{"formula": "CrBr3", "case": "sheet, +0.5% biaxial strain in its plane", "xc": "GGA-PBEsol", "magnetic moment [μ_B/atom]": 0.75}
{"formula": "MnNi2TiO6", "sg": "R3", "xc": "PET-OMat-S (machine-learned potential)", "remark": "without LO-TO splitting", "highest phonon wavenumber at q = 0 (without LO–TO splitting) [cm⁻¹]": 657}
{"formula": "zinc zirconate (ZnZrO3)", "sg": "Pm-3m", "case": "at 6 gigapascals", "xc": "GGA-PBEsol", "computed band-gap energy [eV]": 0.00}
{"formula": "Y2Sc2InGa2N7", "sg": "Imm2", "xc": "r²SCAN", "lattice constant a [Å]": 3.208, "lattice parameter b [Å]": 4.692, "unit cell dimension c [Å]": 22.32, "density ρ [g/cm³]": 6.127, "mean nearest-neighbour distance [Å]": 2.206}
{"formula": "titanium monosilicide (TiSi)", "sg": "Cmmm", "case": "under biaxial strain of +1.2% in the (100) plane", "xc": "GGA-PBEsol", "lattice constant a [Å]": 3.569, "lattice parameter b [Å]": 4.176, "unit cell dimension c [Å]": 3.831, "density ρ [g/cm³]": 4.419, "mean nearest-neighbour distance [Å]": 2.618, "shortest Si–neighbor distance in the first coordination shell [Å]": 2.618, "experiment": "unstrained TiSi (FeB type, Pnma): density = 4.34 g/cm³"}
{"formula": "Mg3Mn2In", "sg": "Fd-3m", "xc": "GGA-PBE", "maximum local spin moment [μB]": 3.450}
{"formula": "AuVF6", "sg": "P4_2/mcm", "xc": "PBE+U", "ΔEf [eV per atom]": -2.24}
{"formula": "3C-silicon carbide", "xc": "MEAM (force field)", "average volume per atom [Å^3/atom]": 10.4, "experiment": "volume = 10.35 Å³/atom (diffraction)"}
{"formula": "Ag2CoMnO4", "sg": "I-4m2", "xc": "PW91", "magnetic moment [μ_B/atom]": 0.81}
{"formula": "half-Heusler MgCuSb", "case": "under biaxial strain of -1.5% in the (001) plane", "xc": "GGA-PBEsol", "wavenumber of the lowest-lying optical phonon at the Brillouin zone centre (negative if imaginary) [cm⁻¹]": 166.3}
{"formula": "ScYN2", "sg": "P4/mmm", "xc": "LDA", "ΔEf [eV per atom]": -2.12}
{"formula": "fluorite-type AuIn2", "xc": "PET-OMat-S (machine-learned potential)", "G_VRH [GPa]": 23.04, "Hill Young's modulus EH [GPa]": 59.79, "elastic constant C11 [GPa]": 74.91, "elastic constant C12 [GPa]": 36.34, "elastic constant C44 [GPa]": 25.95, "isotropic Poisson ratio (VRH)": 0.297}
{"formula": "CaCu5-type lanthanum pentanickel", "sg": "P6/mmm", "xc": "GGA-PBEsol", "lattice constant a [Å]": 4.922, "unit cell dimension c [Å]": 3.925, "density ρ [g/cm³]": 8.719, "mean nearest-neighbour distance [Å]": 2.493, "experiment": "a = 5.016, c = 3.982 Å (powder, Debye-Scherrer X-ray diffraction), density = 8.3 g/cm³ (298 K, as-cast)"}
{"formula": "HfNb2N3", "sg": "P-3m1", "xc": "GGA-PBEsol", "average volume per atom [Å^3/atom]": 10.8}
{"formula": "Nb5CN4", "sg": "R-3m", "xc": "PET-MAD-S 1.6 (machine-learned potential)", "G_VRH [GPa]": 89.26, "Hill Young's modulus EH [GPa]": 241.4, "elastic constant C11 [GPa]": 386.5, "elastic constant C12 [GPa]": 195.4, "elastic constant C13 [GPa]": 235.3, "elastic constant C33 [GPa]": 343.1}
{"formula": "Ta3WS8", "sg": "Imm2", "xc": "PBE+D3(BJ)", "ΔEf [eV per atom]": -1.11}
{"formula": "MgHg3Zn4S8", "sg": "Pm", "xc": "SevenNet-0 (machine-learned potential)", "G_VRH [GPa]": 20.23, "Hill Young's modulus EH [GPa]": 54.16}
{"formula": "In5P2As3", "sg": "Imm2", "xc": "PET-MAD-S 1.6+D3(BJ) (machine-learned potential)", "ΔEf [eV per atom]": -0.36}
{"formula": "PdNi3Ge4", "sg": "Pm", "case": "at 5 gigapascals", "xc": "r²SCAN", "DOS at the Fermi level [states/eV per atom]": 0.242}
{"formula": "TlSbO3", "sg": "R-3", "xc": "r²SCAN+rVV10", "computed band-gap energy [eV]": 2.89}
{"formula": "Si7C", "sg": "Amm2", "xc": "PET-OMat-S (machine-learned potential)", "average volume per atom [Å^3/atom]": 17.6}
{"formula": "SrBiS2F", "sg": "P4/nmm", "xc": "PBEsol+D3(BJ)", "computed direct gap Eg,dir [eV]": 0.777, "experiment": "optical gap = 1.07 eV (at an unstated temperature, by optical absorption, on a powder)"}
{"formula": "Co2PtCu4", "sg": "R3m", "case": "-1.2% biaxial strain in the (0001) plane", "xc": "MACE-MPA-0 (machine-learned potential)", "E_strained − E_unstrained [meV per atom]": 4.017, "mean in-plane normal stress in the tension-positive convention [GPa]": -4.427}
{"formula": "Ga2SeS", "sg": "P3m1", "case": "at 4.5 gigapascals", "xc": "r²SCAN+rVV10", "computed direct gap Eg,dir [eV]": 1.821}
{"formula": "Ba3HfSn2O9", "sg": "Cmmm", "xc": "GGA-PBE", "remark": "doubtful", "hole conductivity effective mass (directional harmonic mean) [m₀]": 1.096}
{"formula": "CsMnAuF6", "sg": "Imma", "xc": "PBE+U", "lattice constant a [Å]": 7.664, "lattice parameter b [Å]": 7.957, "unit cell dimension c [Å]": 10.64}
{"formula": "YGa2AlN4", "sg": "Pm", "xc": "HSE06@PBE", "computed direct gap Eg,dir [eV]": 3.051}
{"formula": "Ta4VC5", "sg": "R-3m", "case": "under biaxial strain of -1% in the (0001) plane", "xc": "GGA-PBE", "average volume per atom [Å^3/atom]": 10.7}
{"formula": "alpha-quartz germanium dioxide", "sg": "P3_221", "xc": "r²SCAN", "bulk modulus B [GPa]": 41, "experiment": "bulk modulus = 42 GPa (single crystal, from measured single-crystal elastic constants)"}
{"formula": "SnSi", "sg": "Pmma", "xc": "GFN1-xTB (tight binding)", "G_VRH [GPa]": 21.46, "Hill Young's modulus EH [GPa]": 58.41}
{"formula": "BaTaO3", "sg": "Pm-3m", "xc": "GGA-PBEsol", "bulk modulus B [GPa]": 195}
{"formula": "Zn2STe", "sg": "P-4m2", "case": "under biaxial strain of -2.25% in the (110) plane", "xc": "Stillinger-Weber (force field)", "E_strained − E_unstrained [meV per atom]": 7.964, "mean in-plane normal stress in the tension-positive convention [GPa]": -2.385}